| Compound | Space group | Theory | Remark | Result | experiment |
|---|---|---|---|---|---|
| Ti3SeCl7 | P3 | HSE06 | - | calculated smallest valence-to-conduction band separation at the same k-point 2.47 eV | - |
| SrIn2As2 | P2/m | HSE06 | - | calculated smallest valence-to-conduction band separation at the same k-point 0.88 eV; calculated energy gap including spin-orbit interaction 0.87 eV | - |
| KNaAuSb | Amm2 | HSE06 | - | calculated smallest valence-to-conduction band separation at the same k-point 1.12 eV; calculated energy gap including spin-orbit interaction 0.83 eV; calculated smallest same-k valence-to-conduction gap with SOC 1.04 eV | - |
| NaAlB14 | Imma | HSE06 | - | calculated smallest valence-to-conduction band separation at the same k-point 2.80 eV; calculated energy gap including spin-orbit interaction 2.28 eV | - |
| PrNdH2I4 | P-6m2 | HSE06 | 4f levels left out | calculated smallest valence-to-conduction band separation at the same k-point 3.89 eV; calculated energy gap including spin-orbit interaction 3.49 eV; calculated smallest same-k valence-to-conduction gap with SOC 3.76 eV | - |
| SnS2 | Fd-3m | HSE06 | - | calculated smallest valence-to-conduction band separation at the same k-point 2.20 eV; calculated energy gap including spin-orbit interaction 2.07 eV; calculated smallest same-k valence-to-conduction gap with SOC 2.18 eV | SnS2 (P-3m1): smallest direct gap = 2.88 eV (optical measurement); SnS2 (hexagonal, P-3m1): band gap = 2.3 eV |
| Cs2AgCmBr6 | Fm-3m | HSE06 | - | calculated smallest valence-to-conduction band separation at the same k-point 4.70 eV; calculated energy gap including spin-orbit interaction 3.92 eV | - |
| C15H9BrN6O8 | P-1 | r²SCAN+rVV10 | - | calculated smallest valence-to-conduction band separation at the same k-point 1.46 eV | - |
| K2BeF4 | Pnma | HSE06 | - | calculated smallest valence-to-conduction band separation at the same k-point 9.45 eV; calculated energy gap including spin-orbit interaction 9.45 eV | - |
| LiYPdGe | F-43m | HSE06 | - | calculated smallest valence-to-conduction band separation at the same k-point 1.09 eV; calculated energy gap including spin-orbit interaction 0.60 eV | - |
| ordered Rb1.5K0.5TeO3 | P-3m1 | HSE06 | - | calculated smallest valence-to-conduction band separation at the same k-point 4.89 eV; calculated energy gap including spin-orbit interaction 4.72 eV; calculated smallest same-k valence-to-conduction gap with SOC 4.89 eV | - |
| HgGeWO6 | P312 | HSE06 | - | calculated smallest valence-to-conduction band separation at the same k-point 3.59 eV; calculated energy gap including spin-orbit interaction 3.00 eV; calculated smallest same-k valence-to-conduction gap with SOC 3.51 eV | - |
| ilmenite-type LiTaO3 | R-3 | HSE06 | - | calculated smallest valence-to-conduction band separation at the same k-point 6.13 eV; calculated energy gap including spin-orbit interaction 6.08 eV; calculated smallest same-k valence-to-conduction gap with SOC 6.12 eV | LiTaO3 (R3c): smallest direct gap = 4.9 eV (298 K), band gap = 4.7 eV |
| RbCdInP2 | C2/m | r²SCAN+rVV10 | - | calculated smallest valence-to-conduction band separation at the same k-point 0.85 eV | - |
| Li4FeCrO6 | P1 | HSE06 | - | calculated smallest valence-to-conduction band separation at the same k-point 2.35 eV | - |
| Tl4CeTe4 | C2/m | HSE06 | - | calculated smallest valence-to-conduction band separation at the same k-point 1.17 eV; calculated energy gap including spin-orbit interaction 0.65 eV; calculated smallest same-k valence-to-conduction gap with SOC 0.95 eV | - |